Calculated properties

## Nb2Ta3C5 (space group C2/m)
GGA-PBEsol results
density of states within about 0.2 eV of the Fermi level: 0.340 states/eV per atom

## alpha-cristobalite germanium oxide (space group P4_12_12)
rVV10 results
remark: doubtful: it includes the strain energy of another functional's geometry
energy relative to the C2221 structure: -43.19 meV/atom

## alpha-trisilicon tetranitride (space group P31c)
GGA-PBEsol results
theoretical smallest direct gap: 4.581 eV
measured: optical gap = 5.6 eV (powder, diffuse reflectance edge)

## PbVO2S (space group P4/mmm), at 3 GPa
GGA-PBE results
volume: 14.6 Å³ per atom

## ZnSn2O3 (space group C2/m)
PBEsol+D3(BJ) results
hole mass (harmonic mean over directions): 0.804 m_e

## WGeSi (space group Cm)
LDA results
volume: 13.9 Å³ per atom

## zincblende magnesium selenide
LDA (VWN) results
theoretical band gap: 2.41 eV
measured: band gap = 4.05 eV (zinc blende, 300 K)

## potassium iodide (space group Pm-3m)
r²SCAN results
volume: 39.5 Å³ per atom
measured: KI (Fm-3m): volume = 44.09 Å³/atom (diffraction)